DFT results

Task: estimate the r²SCAN+SOC result for Hf2SnN MAX phase (space group P63/mmc).
Answer: mean atomic volume 16.6 Å³ per atom

Task: estimate the r2SCAN meta-GGA result for Al3CdRu2 (space group Cmmm).
Answer: density ρ 7.553 g/cm3, mean nearest-neighbour (NN) spacing 2.581 Å, length of lattice vector a 4.310 Å, b lattice parameter 13.05 Å, lattice constant c 3.091 Å and average nearest-neighbor distance at the 14-coordinate Cd site 2.871 Å

Q: What does SOGGA give for IrRbS2 (space group R-3m)?
A: The mean atomic volume is 20.3 Å³ per atom.

Task: estimate the r2SCAN meta-GGA result for Mg5HgO6 (space group P2/m) (remark: without LO-TO splitting).
Answer: top zone-centre optical mode 635 cm^-1

Q: What does HISS give for LiCu3 (space group Pmm2) (on the lattice of PdCu3)?
A: The computed band gap is 0.00 eV.

Q: What does DFT (PBEsol) give for GaSe2Y3 (space group Immm) (biaxially strained by -1% in the (001) plane) (remark: without LO-TO splitting)?
A: The top zone-centre optical mode is 211 cm^-1.

Task: estimate the DFT (PBEsol) result for Ga2PbTe4 (space group C2/m).
Answer: density ρ 6.317 g/cm3, mean nearest-neighbour (NN) spacing 2.684 Å, length of lattice vector a 15.10 Å, b lattice parameter 4.424 Å, lattice constant c 6.885 Å and ∠(a, c) of the conventional cell 101.6 °

Q: What does HSE06 hybrid DFT give for ScGaN2 (space group Cm)?
A: The E_form is -1.12 eV atom⁻¹.

Q: What does r²SCAN+D3(BJ) give for Sb2Se2S (space group C2/m)?
A: The highest Γ-point phonon frequency of the simulation cell is 225.7 cm^-1.

Q: What does PET-OMAD-S (machine-learned potential) give for Al2Ga2N3Sb (space group Cmm2)?
A: The E_form is -0.30 eV atom⁻¹.

Task: estimate the r2SCAN meta-GGA result for chalcopyrite-type GeP2Zn.
Answer: lowest ω_opt(Γ) (< 0 if imaginary) 101.6 cm^-1, mean high-frequency relative permittivity 10.55 and n_avg (long-wavelength limit, mean over directions) 3.248
Experiment gives it an electronic permittivity of 10.07 (chalcopyrite) and a refractive index of 3.09 (chalcopyrite).

Task: estimate the WC result for YSc2S3 (space group P-3m1).
Answer: DOS near E_F (about ±0.2 eV) 0.467 states/eV per atom, modulus of rigidity (Hill average) 57.11 GPa, aggregate Young's modulus Y (VRH) 146.1 GPa, elastic constant C11 182.0 GPa, elastic constant C12 58.05 GPa and elastic constant C13 89.47 GPa

Q: What does r²SCAN+rVV10 give for FeGeO3 (space group Pmma)?
A: The net spin moment is 0.80 μ_B/atom.

Q: What does AM05 give for BiCo4Mn4Sb3 (space group P-43m) (remark: doubtful: it includes the strain energy of another functional's geometry)?
A: The E_form is 0.00 eV atom⁻¹.

Task: estimate the SCAN+rVV10 result for AgAlTe2 (space group Pmn21).
Answer: mean atomic volume 30.2 Å³ per atom
Experimentally, AgAlTe2 (I-42d) has a volume of 29.31 Å³/atom (diffraction).

Q: What does rSCAN give for W2C (space group P-31m)?
A: The DOS near E_F (about ±0.2 eV) is 0.553 states/eV per atom.

Q: What does HSE06 hybrid DFT give for N3WY (space group R3c) (uniaxial strain ∥ [11-20]: -1%)?
A: The computed E_g (direct) is 2.535 eV.

Q: What does r²SCAN+rVV10 give for C5CrSi3Ti (space group P3m1) (biaxially strained by -0.5% in the (0001) plane)?
A: The largest local spin magnetic moment μ_spin is 1.793 Bohr magnetons, the E_strained − E_unstrained is 0.820 meV/atom and the average in-plane stress (tensile positive) is -2.389 GPa.

Task: estimate the r2SCAN meta-GGA result for AlCo2Ti2 (space group Immm).
Answer: lowest ω_opt(Γ) (< 0 if imaginary) 109.0 cm^-1

Task: estimate the EAM (force field) result for Ag3Ni2Pd5 (space group Pm).
Answer: modulus of rigidity (Hill average) 42.00 GPa, aggregate Young's modulus Y (VRH) 115.7 GPa, highest Γ-point phonon frequency of the simulation cell 228.4 cm^-1, mixing enthalpy with respect to R-3m Pd4Ni and R-3m Ag4Ni 49.02 meV/atom, Poisson's ratio ν_H in the Hill approximation 0.377 and longitudinal sound velocity v_l (polycrystalline) 4.417 km s⁻¹

Task: estimate the DFT (PBEsol) result for SeTe2Ti3 (space group R32).
Answer: bulk modulus 107 GPa

Q: What does HSEsol give for Fe2Ti3Zn (space group P4/mmm) (under 2.5 GPa)?
A: The lowest ω_opt(Γ) (< 0 if imaginary) is 120.8 cm^-1.

Task: estimate the r2SCAN meta-GGA result for LaPt2TiZn (space group I-4m2) (biaxially strained by +1.5% in the (100) plane).
Answer: DOS near E_F (about ±0.2 eV) 0.960 states/eV per atom, E_strained − E_unstrained 1.398 meV/atom and average in-plane stress (tensile positive) 0.984 GPa

Q: What does DFT (PBEsol) give for AlBeGaSe4 (space group I-4) (biaxially strained by -1.6% in the (001) plane)?
A: The E_strained − E_unstrained is 2.792 meV/atom and the average in-plane stress (tensile positive) is -1.310 GPa.

Task: estimate the HSE06 hybrid DFT result for Mg2Sc6CO (space group Fm-3m).
Answer: bulk modulus 89 GPa

Q: What does HSE06 hybrid DFT give for RbCdBiI6 (space group P312) (at 6 GPa)?
A: The computed band gap is 3.23 eV.

Q: What does BEEF-vdW give for ReRh2 (space group Cmcm) (biaxially strained by -2% in the (010) plane)?
A: The DOS near E_F (about ±0.2 eV) is 0.661 states/eV per atom, the E_strained − E_unstrained is 22.98 meV/atom and the average in-plane stress (tensile positive) is -13.11 GPa.

Task: estimate the r2SCAN meta-GGA result for B4Cr (space group Immm) (uniaxial strain ∥ [100]: -1.6%).
Answer: computed band gap 0.00 eV

Q: What does DFT (PBEsol) give for Ni5Pd (space group P-6m2)?
A: The elastic constant C13 is 149.4 GPa, the elastic constant C33 is 355.8 GPa, the elastic constant C44 is 57.28 GPa, the largest local spin magnetic moment μ_spin is 0.728 Bohr magnetons, the Poisson's ratio ν_H in the Hill approximation is 0.343 and the longitudinal sound velocity v_l (polycrystalline) is 5.718 km s⁻¹.

Q: What does PBEsol+D3 give for K2NiF4-type Ca2O4Si?
A: The E_form is -3.31 eV atom⁻¹.
When Ca2O4Si (larnite, P21/c) is measured, the formation enthalpy is -2306.7 kJ/mol, or -3.4153 eV/atom (298.15 K).

Task: estimate the HSE06 hybrid DFT result for PbO (space group P213).
Answer: computed E_g (direct) 3.201 eV
As measured, PbO (P4/nmm) has a smallest direct gap of 2.84 eV (300 K, optical absorption).

Task: estimate the HSE06 hybrid DFT result for Cu2SiS3 (space group Cmc21) (-2% biaxial strain in the (001) plane).
Answer: length of lattice vector a 10.79 Å, b lattice parameter 6.296 Å, lattice constant c 6.129 Å, density ρ 4.008 g/cm3, mean nearest-neighbour (NN) spacing 2.160 Å and shortest center-to-vertex distance in the Si coordination polyhedron 2.078 Å
Measurements on Cu2SiS3 (high-temperature form, Cmc21) find a = 3.684, c = 6.004 Å (298 K, on the paper's own axes). Measurements on unstrained Cu2SiS3 (high-temperature form, Cmc21) find a density of 3.81 g/cm³.